First-principles data

DFT (r2SCAN) run on ZnGa2STe2Se (space group P1), -0.8% biaxial strain in the (100) plane finished: average volume per atom = 26.5 Å³/atom
hybrid DFT (HSE06) run on RhPtAs (space group F-43m) finished: computed band gap = 0.00 eV
hybrid DFT (HSE06) run on GePb₃C₃Sn (space group Pmm2) (remark: doubtful: it includes the strain energy of another functional's geometry) finished: formation energy per atom = 1.20 eV per atom
DFT (r2SCAN) run on Ca₄TeSe₃ (space group Pm-3m) finished: computed direct gap Eg,dir = 2.337 eV
DFT (r2SCAN) run on NaCu₃SSe (space group P3m1) (remark: doubtful) finished: static dielectric constant ε0 = 12.1
DFT-PBEsol run on Rb₂KPdCl₆ (space group I4/m) finished: formation energy per atom = -1.40 eV per atom
PET-OMat-S (machine-learned potential) run on Li₂CdTi₆C₃ (space group Cm) finished: transverse sound velocity vt of the polycrystalline aggregate = 3.023 km/s, Debye temperature from elastic constants = 407.4 K
hybrid DFT (HSE06) run on Nb6MoSn (space group Pm-3) finished: vL (polycrystal) = 5.783 km/s, transverse sound velocity vt of the polycrystalline aggregate = 2.982 km/s, Debye temperature from elastic constants = 380.2 K
DFT-PBEsol run on V₂Al₃Zn₃ (space group C222) finished: ν_VRH = 0.268, vL (polycrystal) = 6.086 km/s, transverse sound velocity vt of the polycrystalline aggregate = 3.424 km/s, Debye temperature from elastic constants = 470.0 K
PBEsol+SOC run on Sc₄ZrRh (space group P4/mmm) finished: computed band gap = 0.00 eV
DFT (r2SCAN) run on LaAgO₂ (space group P6₃/mmc) finished: lowest zone-center optical phonon frequency (negative if imaginary) = 24.35 cm⁻¹
HSE06+D3(BJ) run on Zn2SiGeSe6 (space group R3), +1.5% uniaxial strain along [0001] finished: lowest zone-center optical phonon frequency (negative if imaginary) = 48.11 cm⁻¹
DFT (r2SCAN) run on YTeF (space group P6₃mc), lattice fixed to that of YSeF (remark: doubtful: two programs disagree under PBEsol) finished: ne − no = 0.104
DFT (r2SCAN) run on PtZnF6 (space group R-3) finished: computed band gap = 2.71 eV
DFT (LDA) run on V₃GaO₈ (space group Cm), under uniaxial strain of -2.4% in the [010] direction finished: magnetic moment per atom = 0.17 Bohr magnetons per atom
DFT (r2SCAN) run on cubic GeTe (space group Fm-3m) finished: average volume per atom = 26.7 Å³/atom; vs observed: volume = 27.27 Å³/atom (diffraction)
r2SCAN+D3(BJ)-ATM run on LiBiTi₂O₆ (space group P4mm) finished: formation energy per atom = -2.67 eV per atom
DFT (LDA) run on Sn₃Ge₇ (space group R3m) finished: electronic DOS in a window of about ±0.2 eV centered on the Fermi energy = 0.086 states/eV per atom
PBEsol+DMFT run on NbPdAl (space group I4mm) finished: maximum PM-phase persistent d-shell moment = 0.055 μ_B, highest instantaneous on-site magnetic moment of the d electrons = 1.747 μ_B, quasiparticle mass renormalization = 1.083
DFT-PBEsol run on SnSiGe₂ (space group P3m1), under an applied pressure of 4.5 GPa finished: electronic DOS in a window of about ±0.2 eV centered on the Fermi energy = 0.120 states/eV per atom
DFT (r2SCAN) run on KLi₂As (space group R-3m) finished: formation energy per atom = -0.73 eV per atom
r2SCAN+D3(BJ)-ATM run on MgSc₂ZrN₄ (space group I-42m) finished: computed direct gap Eg,dir = 2.787 eV
DFT-PBEsol run on RbIF₂ (space group C2/m) finished: static dielectric constant ε0 = 5.6
r2SCAN+SOC run on La3Ga2 (space group I4/mmm), +1.5% biaxial strain in the (001) plane finished: electronic DOS in a window of about ±0.2 eV centered on the Fermi energy = 1.138 states/eV per atom, strain energy = 2.158 meV per atom, avg. in-plane stress (+ = tension) = 0.693 GPa